r²SCAN gives InGa2N3 (Cmc21) (remark: without LO-TO splitting) a highest zone-center phonon frequency of 669 cm-1. r2SCAN+D4 predicts that Ga4Se3S (P63mc) (remark: without LO-TO splitting) has a highest zone-center phonon frequency of 334 cm-1. In the lab, Ga4Se3S (alloy, P-6m2) shows a highest zone-centre phonon of 324.9 cm⁻¹ (300 K, Raman scattering).